DFT results

With GGA-PBE, we obtain for B4N3Ti5 [#164] a mean atomic volume of 9.1 Å³/atom.
When CuF4Na2 (P21/c) is measured, the volume is 12.26 Å³/atom (diffraction). Calculations on CuF4Na2 [#139] with r²SCAN yield a mean atomic volume of 12.4 Å³/atom.
Calculations on ILaN [#12] with r2SCAN+rVV10 yield a mean atomic volume of 26.6 Å³/atom.
When LiAsO3 (C2/c) is measured, the volume is 11.80 Å³/atom (diffraction). Calculations on LiAsO3 (lithium metaarsenate) [#15] with r²SCAN yield a mean atomic volume of 11.6 Å³/atom.
In experiments on BaAlF5 (P212121), the volume is 13.55 Å³/atom (diffraction). Calculations on BaAlF5 (barium pentafluoroaluminate) [#62] with r²SCAN yield a mean atomic volume of 14.8 Å³/atom.
With r²SCAN, we obtain for B2SnTeZr4 [#187] a mean atomic volume of 19.4 Å³/atom.
With GGA-PBE, we obtain for Hf2Pt2Sn [#127] a mean atomic volume of 19.6 Å³/atom.
Calculations on KMg2Si2 [#139] with GGA-PBE yield a mean atomic volume of 23.6 Å³/atom.